Within HSE, MgCdGe2O6 (space group R3) is found to have a calculated lowest direct bandgap of 4.059 eV.
trigonal ordered Mg0.25Zn0.75S (space group P3m1, No. 156) ((0001)-plane biaxial strain: -1.5%) was studied in r²SCAN+D3(BJ), where its E_strain equals 4.253 meV per atom and its average in-plane normal stress (+ tensile, − compressive) equals -2.308 GPa.
rhombohedral InGaO3 (space group R32, No. 155) was studied in MACE-MPA-0 (machine-learned potential), where its volume per atom equals 12 Å3/atom. As measured, InGaO3 (P63/mmc) has a volume of 11.42 Å³/atom (diffraction).
HfZr2TiO8 (space group C222) (+1.6% uniaxial strain along [001], other dimensions held) was studied in r²SCAN, where its min. optical phonon freq. at Γ (imag. as negative) equals 108.8 1/cm.
ScGa2AlO6 (space group R3) (+3% biaxial strain in the (0001) plane) was studied in GW (G0W0@PBE), where its calculated bandgap energy equals 4.7 eV.
Within GGA-PBE, L12 InPt3 (space group Pm-3m, No. 221) is found to have an elastic modulus C44 of 82.17 GPa, a Poisson's ratio (Hill) of 0.352, a longitudinal acoustic velocity (polycrystalline average) of 4.025 km s⁻¹, an aggregate shear-wave velocity VS of 1.922 km s⁻¹ and an elastic Debye temperature θD of 252.3 K. Experimentally, it has a Debye temperature of 272 K (Cu3Au type, calorimetric, extrapolated to 0 K).
monoclinic Li6Hf2O7 (space group C2/c, No. 15) ((001)-plane biaxial strain: +1.5%) was studied in HSE06@PBE, where its calculated bandgap energy equals 5.9 eV.
Li2PtH4 (space group I4/mmm) was studied in GGA-PBEsol, where its ρ_calc equals 5.549 g/cm³, its mean nearest-neighbor separation equals 1.805 Å, its a-axis lattice constant equals 4.729 Å, its c equals 5.702 Å and its average distance from the Pt site to its 4 nearest neighbors equals 1.648 Å.
orthorhombic SrPbTi2O6 (space group Pmm2, No. 25) (at 8 gigapascals) was studied in GGA-PBE (remark: doubtful), where its electron effective mass m* equals 0.66 m₀.
Within rev-vdW-DF2, trigonal WZrS3Se (space group P3m1, No. 156) (at 4 gigapascals) is found to have an a-axis lattice constant of 3.412 Å, a c of 11.44 Å, a ρ_calc of 6.481 g/cm³, a mean nearest-neighbor separation of 2.498 Å, a minimum first-shell distance around W of 2.432 Å and a largest W–ligand distance in the first coordination shell of 2.574 Å.
Within GGA-PBEsol, trigonal Hf6O (space group P-31c, No. 163) ((0001)-plane biaxial strain: +1%) is found to have a volume per atom of 19 Å3/atom.
Within TPSS, monoclinic Cd2Sn2GeO8 (space group C2/m, No. 12) (remark: doubtful) is found to have a reciprocal of the direction-averaged inverse hole effective mass of 1.299 m₀.
Within GGA-PBEsol, orthorhombic ScZrGa2 (space group Pmmm, No. 47) is found to have an a-axis lattice constant of 3.044 Å, a b-axis length of 3.925 Å, a c of 6.055 Å, a ρ_calc of 6.326 g/cm³, a mean nearest-neighbor separation of 2.904 Å and a minimum first-shell distance around Sc of 2.899 Å.
Sn4SSe3 (space group Pm) was studied in rev-vdW-DF2, where its formation energy per atom equals -0.5 eV per atom.
La2YAl3O9 (space group Cmmm) (at 6 GPa) was studied in PET-OMat-S (machine-learned potential), where its volume per atom equals 10 Å3/atom.
Within GGA-PBEsol, Ta3MoSe6 (space group R3) is found to have a formation energy per atom of -0.5 eV per atom.
monoclinic AgBiO2 (space group C2/m, No. 12) was studied in GGA-PBEsol, where its minimum distance from Bi to any other atom equals 2.174 Å.
Within SCAN, zinc blende aluminium phosphide (space group F-43m, No. 216) is found to have a calculated bandgap energy of 1.9 eV. In the lab, it shows a band gap of 2.41 eV (adamantine, 300 K).
trigonal ordered Sn0.125Si0.875C (space group P3m1, No. 156) was studied in PET-OMat-S+D3(BJ) (machine-learned potential), where its GH equals 159.7 GPa, its VRH-averaged elastic modulus E equals 379.4 GPa, its elastic modulus C11 equals 435.1 GPa, its elastic modulus C12 equals 95.70 GPa, its elastic modulus C13 equals 63.42 GPa and its elastic modulus C33 equals 507.5 GPa.
Within PET-OMat-S (machine-learned potential), a sheet of W3Se5S (+0.5% biaxial strain in its plane) is found to have an E_strain of 0.694 meV per atom and an average in-plane stress (tensile positive) of 0.702 N/m.
Within rev-vdW-DF2, MnPS3 (space group C2/m) (-1.5% uniaxial strain along [010]) is found to have a largest P–ligand distance in the first coordination shell of 2.212 Å and an average strain perpendicular to the loading direction of 0.351 %.
monoclinic MgZnW2O8 (space group P2, No. 3) (ε = +1% along [001], all other strain components zero) was studied in GGA-PBEsol, where its electron effective mass m* equals 1.85 m₀.
Within HSE06@PBE, cubic double perovskite Sr2AlSbO6 (at 10 gigapascals) is found to have a calculated lowest direct bandgap of 4.304 eV.
A sheet of WSSe (+1% uniaxial strain in its plane, at right angles to a shortest lattice vector) was studied in RPBE, where its reciprocal of the direction-averaged inverse hole effective mass equals 0.422 m₀.